Simulation summary

Within r2SCAN, PbZrF6 (space group Cmme) is found to have a volume of 14.1 Å³ per atom. Within r2SCAN, orthorhombic AlBi3O6 (110) (space group Cmc21, no. 36) is found to have a surface energy of 0.36 J/m². Within HSE06, orthorhombic AsBa2NO3 (space group Pnma, no. 62) is found to have a computed band gap of 4.55 eV. tetragonal B2BeIr5Sc2 (space group P4/mbm, no. 127) was studied in r2SCAN, where its density equals 14.16 g/cm³, its energy above competing phases equals -51 meV/atom, its cohesive energy equals 6.87 eV/atom and its states at Fermi level equals 0.30 per eV per atom. Within r2SCAN+rVV10, rhombohedral BiSb3Te6 (0001) (space group R3m, no. 160) is found to have a semilocal electron affinity of 4.41 eV and a semilocal ionisation energy of 4.80 eV. Within r2SCAN, monoclinic CePd2Sn2 (10-1) (space group P21/m, no. 11) (remark: perhaps lowered by a distortion) is found to have a surface energy of 1.04 J/m². monoclinic HfN2Ti (space group C2/m, no. 12) was studied in r2SCAN, where its shear modulus equals 171 GPa and its Young's modulus equals 424 GPa. orthorhombic Ca3Ge4La3 (space group Amm2, no. 38) was studied in r2SCAN, where its elongation of the equilibrium shape equals 1.05, its flatness of the equilibrium shape equals 1.065, its mean surface energy of the equilibrium shape equals 0.97 J/m², its formation energy of a 5 nm particle equals -0.628 eV per atom and its sphericity of the equilibrium shape equals 0.96. Within r2SCAN+rVV10, orthorhombic GaY (space group Cmcm, no. 63) is found to have a magnetic moment of 0.13 μB per atom. Within r2SCAN+U+rVV10, triclinic Fe11O12 (20-1) (space group P-1, no. 2) is found to have an ionization energy of 4.10 eV. cubic Co16Si7Ta6 (space group Fm-3m, no. 225) was studied in r2SCAN, where its density equals 10.74 g/cm³, its energy above competing phases equals -30 meV/atom, its cohesive energy equals 5.86 eV/atom and its states at Fermi level equals 0.70 per eV per atom. Within r2SCAN+rVV10, orthorhombic AgK2S4Ta (space group Fddd, no. 70) is found to have a volume of 27.0 Å³ per atom. Measurements on it find a volume of 27.69 Å³/atom (diffraction). hexagonal GaNbTi (11-24) (space group P63/mmc, no. 194) was studied in r2SCAN, where its surface energy equals 2.34 J/m². Within r2SCAN, the (211) surface of Mo3Al2C (space group P4132) is found to have a work function of 4.08 eV. Within r2SCAN, tetragonal As3SeZr2 (001) (space group P4/nmm, no. 129) is found to have a surface energy of 0.27 J/m². Within r2SCAN+U, orthorhombic NaO4V2 (space group Pmmn, no. 59) is found to have a density of 3.76 g/cm³ and an energy above competing phases of 35 meV/atom. tetragonal LaPd2Sb2 (112) (space group P4/nmm, no. 129) was studied in r2SCAN, where its work function equals 4.12 eV. wurtzite-stannite Cu2HgS4Si was studied in r2SCAN, where its energy of the cheapest swap of two unlike atoms equals 0.40 eV. rhombohedral Al15Mg2Sr2 (11-23) (space group R-3m, no. 166) was studied in r2SCAN, where its surface energy equals 0.80 J/m². orthorhombic AsCoMn (space group Pnma, no. 62) was studied in r2SCAN, where its surface energy of the lowest termination of the easiest face equals 0.84 J/m² and its work function of the lowest termination of the easiest face equals 5.10 eV. Within r2SCAN, rhombohedral Ge2NiRh4 (space group R-3m, no. 166) is found to have a bulk modulus of 208 GPa. Interstitial H in RhI3 (space group C2/m) was studied in the study of a defect (r2SCAN+rVV10, against HSE06's band edges), where its defect's formation energy in mid-gap, under the growth that favours it equals 1.81 eV. Within r2SCAN, orthorhombic Cr5Ga (space group Cmmm, no. 65) is found to have a volume of 13.3 Å³ per atom. tetragonal Ge2Ni2Tm (space group I4/mmm, no. 139) was studied in r2SCAN, where its spin polarisation of the current, negative for the minority spin equals 0.00 %, its lowest plasma frequency of any direction equals 4.51 eV, its highest plasma frequency of any direction equals 5.94 eV, its resistivity times mean free path equals 10.8 10⁻¹⁶ Ω m², its resistivity times mean free path, along the best axis equals 8.7 10⁻¹⁶ Ω m² and its resistivity times mean free path, along the worst axis equals 12.3 10⁻¹⁶ Ω m². thenardite-type Cd2O4Si (111) was studied in r2SCAN+rVV10, where its semilocal electron affinity equals 3.44 eV and its semilocal ionisation energy equals 5.61 eV. TaMo2O6 (space group P42nm) was studied in r2SCAN+U, where its formation energy equals -2.48 eV per atom. Within r2SCAN, Ho2MgGe2 (space group P4/mbm) is found to have a volume of 21.9 Å³ per atom. Within r2SCAN+rVV10, trigonal CoGa2Se4 (space group P-3m1, no. 164) is found to have a density of 5.52 g/cm³, an energy above competing phases of 33 meV/atom, a cohesive energy of 3.68 eV/atom and a states at Fermi level of 0.17 per eV per atom. Within r2SCAN, the C_i defect in orthorhombic NSc2Zn (space group Cmcm, no. 63) is found to have a binding energy of one added C atom of 0.48 eV, a volume that one added C atom takes up of 3.7 Å³ and a change of the cell's net moment with one C atom added of 0.00 μB. Within r2SCAN+U with 2.4 eV on Fe, the (001) surface of Fe2GaO2(BO3) (space group Pbam) (on: cation, u: Fe 2.4) is found to have an adsorption energy of H2O on a metal or metalloid ion of -0.82 eV, an adsorption energy of NH3 on a metal or metalloid ion of -1.07 eV and an adsorption energy of H2O on a metal or metalloid ion less that of NH3 of 0.25 eV. Within HSE06, monoclinic Ge3PbSe4 (space group Pm, no. 6) is found to have a computed least direct gap of 1.41 eV and a computed band gap with spin-orbit coupling of 0.85 eV. Within r2SCANh, rhombohedral MgO12S3Sn (space group R3c, no. 161) is found to have a computed band gap of 4.52 eV.